{"formula": "tetragonal copper cadmium gallium sulfide (CuCdGaS3)", "sg": "I-42d", "xc": "HSE06", "calculated direct band gap [eV]": 1.90}
{"formula": "CsPrZnTe3", "sg": "Cmcm", "xc": "HSE06+D3", "remark": "4f levels left out", "calculated direct band gap [eV]": 1.97, "calculated Eg (with SOC) [eV]": 1.64, "observed": "band gap 2.12 eV (orthorhombic, approximate)"}
{"formula": "ferroelectric lithium tantalate", "sg": "R3c", "xc": "HSE06", "calculated direct band gap [eV]": 5.46, "calculated Eg (with SOC) [eV]": 5.31, "observed": "smallest direct gap 4.9 eV (298 K), band gap 4.7 eV"}
{"formula": "monoclinic As1 Rh1 Sb1", "sg": "P2_1/c", "xc": "HSE06", "calculated direct band gap [eV]": 0.77, "observed": "band gap 0.4 eV (ceramic, 300 to 500 K, thermal gap, approximate, resistivity vs temperature)"}
{"formula": "trigonal magnesium gallium telluride (Mg2Ga2Te5)", "sg": "P-3m1", "xc": "HSE06", "calculated direct band gap [eV]": 0.70, "calculated Eg (with SOC) [eV]": 0.43}
{"formula": "Sr5(BO3)3I", "sg": "C2221", "xc": "PBE0", "calculated direct band gap [eV]": 6.46, "mass density [g/cc]": 4.412, "formation energy with respect to competing phases [meV atom⁻¹]": 37}
{"formula": "orthorhombic C2 N2 S2 Se1", "sg": "Pnma", "xc": "HSE06", "calculated direct band gap [eV]": 3.40}
{"formula": "zinc-blende ZnSe", "sg": "F-43m", "xc": "HSE06", "calculated direct band gap [eV]": 2.42, "calculated Eg (with SOC) [eV]": 2.27, "observed": "band gap 2.58 eV (298 K, direct), band gap 2.7 eV (bulk)"}
{"formula": "tetragonal silver cadmium aluminum telluride (AgCd2AlTe4)", "sg": "I-42m", "xc": "HSE06", "calculated direct band gap [eV]": 1.83, "calculated Eg (with SOC) [eV]": 1.58}
{"formula": "monoclinic calcium beryllium nitride (Ca2BeN2)", "sg": "C2/m", "xc": "HSE06", "calculated direct band gap [eV]": 2.27}
{"formula": "orthorhombic BaZnOS (barium zinc oxysulfide)", "sg": "Cmcm", "xc": "HSE06", "calculated direct band gap [eV]": 3.76}
{"formula": "monoclinic O5 P1 Sb1", "sg": "C2/c", "xc": "HSE06", "calculated direct band gap [eV]": 4.84}
{"formula": "trigonal barium bismuth oxide (BaBi2O6)", "sg": "P-31m", "xc": "HSE06", "calculated direct band gap [eV]": 2.86, "observed": "band gap 2.6 eV (powder, 295 K, diffuse reflectance)"}
{"formula": "orthorhombic Ag1 Sb1 Te1", "sg": "Pnma", "xc": "r2SCANh", "calculated direct band gap [eV]": 0.21, "mass density [g/cc]": 5.95, "formation energy with respect to competing phases [meV atom⁻¹]": 15}
{"formula": "tetragonal Be1 Mg1 Sb4 Si2", "sg": "I-4", "xc": "HSE06", "calculated direct band gap [eV]": 1.39}
{"formula": "monoclinic sodium copper sulfide (NaCuS2)", "sg": "P2_1/c", "xc": "HSE06", "calculated direct band gap [eV]": 2.16}
{"formula": "tetragonal copper magnesium indium sulfide (CuMg2InS4)", "sg": "I-42m", "xc": "HSE06", "calculated direct band gap [eV]": 2.44, "calculated Eg (with SOC) [eV]": 2.43}
{"formula": "monoclinic calcium tin oxide (Ca2Sn3O8)", "sg": "C2/m", "xc": "HSE06", "calculated direct band gap [eV]": 4.60, "calculated Eg (with SOC) [eV]": 4.33}
{"formula": "anti-Ruddlesden-Popper Ca4Sb2O", "xc": "HSE06", "calculated direct band gap [eV]": 1.84}
{"formula": "tetragonal B1 Ca3 N3", "sg": "P4/mmm", "xc": "HSE06", "calculated direct band gap [eV]": 1.34}
{"formula": "triclinic lithium tungsten oxide (Li3WO4)", "sg": "P-1", "xc": "HSE06", "calculated direct band gap [eV]": 2.14}
{"formula": "wurtzite-stannite Cu2MnSiSe4", "xc": "HSE06", "calculated direct band gap [eV]": 2.10}
{"formula": "orthorhombic BaCl2", "sg": "Pnma", "xc": "HSE06", "calculated direct band gap [eV]": 6.35}
{"formula": "orthorhombic calcium lanthanum hydride (CaLa2H8)", "sg": "Immm", "xc": "HSE06", "calculated direct band gap [eV]": 2.84}